HSE06 gives HgP2 (space group P6_3/mmc, no. 194) a calculated band gap of 0.5 eV.
r2SCANh gives Ba4MgSn11O16 (space group Pm, no. 6) a ΔE_f of -1.9 eV/atom.
r2SCAN predicts that SmAg2Si2 (space group I4/mmm, no. 139) has a highest Γ-point phonon frequency without LO–TO splitting of 468 cm-1.
r2SCAN+rVV10 gives Sc6GeSe5 (space group C2/m) a G-modulus of 52 GPa and a Young's modulus of 130 GPa.
r2SCAN gives NaBiTe2 (space group R-3m) a bulk modulus B_0 of 30 GPa.
r2SCAN predicts that SmLuO3 (space group Pnma, no. 62) has a density of 8.91 g/cm³ and an energy above the convex hull of competing phases of 30 meV per atom.
HSE06 predicts that K2Pb2Ge2O7 (space group P-3, no. 147) has a calculated lowest direct bandgap of 4.38 eV and a calculated E_g (with SOC) of 4.05 eV.
HSE06 gives Ga2AlTe3 (space group C2/m, no. 12) a calculated lowest direct bandgap of 2.06 eV and a calculated E_g (with SOC) of 1.96 eV.
r2SCAN+rVV10 predicts that Nb5Pd2 (space group Fmmm) has a ΔE_f of -0.2 eV/atom.
r2SCAN gives the (100) face of tetragonal spinel LiZnNbO4 an E_surf of 0.8 J m⁻².
r2SCAN predicts that YScZn (space group P4/nmm, no. 129) has a mean atomic volume of 23 Å^3/atom.
r2SCAN+rVV10 predicts that MgGeTeO6 (space group P312, no. 149) has a density of 5.53 g/cm³, an energy above the convex hull of competing phases of 3 meV per atom and a cohesive energy per atom of 4.69 eV/atom.
r2SCAN predicts that MgCu4In (space group F-43m, no. 216) has a bulk modulus B_0 of 114 GPa.
Experimentally, Ag4SiO4 (P42/n) has a volume of 14.75 Å³/atom (diffraction). r2SCAN gives Ag4SiO4 (space group P4_2/n, no. 86) a mean atomic volume of 15 Å^3/atom.
the study of doping limits (r2SCAN+rVV10, against HSE06's band edges) gives Ge4Sb2Te7 (space group R-3m, no. 166) an n-type doping limit (E_CBM − E_F) of 0.69 eV and a p-type Fermi-level pinning energy above the valence-band maximum of -0.05 eV.
r2SCAN gives the (10-1) face of Nb3N2 (space group C2/m, no. 12) an E_surf of 1.7 J m⁻².
r2SCAN predicts that SrMgF4 (space group P2_1, no. 4) has a bulk modulus B_0 of 74 GPa.
r2SCAN predicts that the (0001) face of YMgAl (space group P-62m, no. 189) has an E_surf of 1.4 J m⁻².
r2SCAN+rVV10 predicts that the (010) face of MgZn2Te3 (space group Cc, no. 9) has an electron affinity χ from a semilocal functional of 3.47 eV and an IE (semilocal DFT) of 5.65 eV.
r2SCAN+U, scaled to measurement predicts that Mg3BN3 (space group P63/mmc) has an E_em(Mn²⁺) from r²SCAN+U of 2.25 eV.
DD-r2SCANH with spin-orbit coupling predicts that CaYF5 (space group C2/c, no. 15) has a DD-r²SCANH direct–fundamental gap difference E_g,dir − E_g of 0.00 eV.
r2SCAN predicts that Zr4GaC2 (space group P6_3/mmc, no. 194) has a ΔE_f of -0.8 eV/atom.
r2SCAN predicts that the (211) face of SrMg8Hg7Zn16S32 (space group P-42m, no. 111) (remark: perhaps lowered by a distortion) has an E_surf of 0.6 J m⁻².
r2SCAN+rVV10 gives LuMgCrS4 (space group Imma, no. 74) a bulk modulus B_0 of 77 GPa.